Computed values

Cu<sub>3</sub>TaS<sub>2</sub>Te<sub>2</sub> [Cmm2, No. 35], +3% axial strain in the [010] direction
functional: DFT (r2SCAN)
average volume per atom: 24.0 Å3/atom

Ta3Au [Cmmm]
functional: DFT-PBEsol
average volume per atom: 17.3 Å3/atom
measured: Ta3Au (Pm-3n): volume = 17.78 Å³/atom (diffraction)

Sr2TeI2 [P-3m1], +1% biaxial strain in the (0001) plane
functional: vdW-DF-cx
average volume per atom: 41.6 Å3/atom

GaAl<sub>2</sub>PAs<sub>2</sub> [I-4m2, No. 119], +1% axial strain in the [001] direction
functional: vdW-DF3-opt1
average volume per atom: 22.1 Å3/atom

SrCaBiI [R3m, No. 160]
functional: PET-OMAD-S (machine-learned potential)
average volume per atom: 36.7 Å3/atom

MgCd<sub>5</sub>Se<sub>4</sub>Te<sub>2</sub> [P31m, No. 157]
functional: DFT-PBEsol
average volume per atom: 29.7 Å3/atom

KNi<sub>2</sub>Se<sub>2</sub> [I4/mmm, No. 139]
functional: DFT (r2SCAN)
average volume per atom: 19.9 Å3/atom
measured: volume = 20.49 Å³/atom (diffraction)

Mg<sub>2</sub>SnGeAs<sub>4</sub> [I-4, No. 82]
functional: SCAN+rVV10
average volume per atom: 25.9 Å3/atom

Zr2Pt2GaBi [I-42d]
functional: PET-OMat-S (machine-learned potential)
average volume per atom: 21.7 Å3/atom

LaYAl<sub>2</sub> [P4/mmm, No. 123]
functional: PET-OMat-S (machine-learned potential)
average volume per atom: 25.4 Å3/atom

Ba<sub>4</sub>Li<sub>3</sub>AgP<sub>4</sub> [Imm2, No. 44]
functional: DFT (r2SCAN)
average volume per atom: 25.8 Å3/atom

SrLaPd<sub>2</sub>Sb<sub>2</sub> [P-3m1, No. 164]
functional: r2SCAN+rVV10
average volume per atom: 26.1 Å3/atom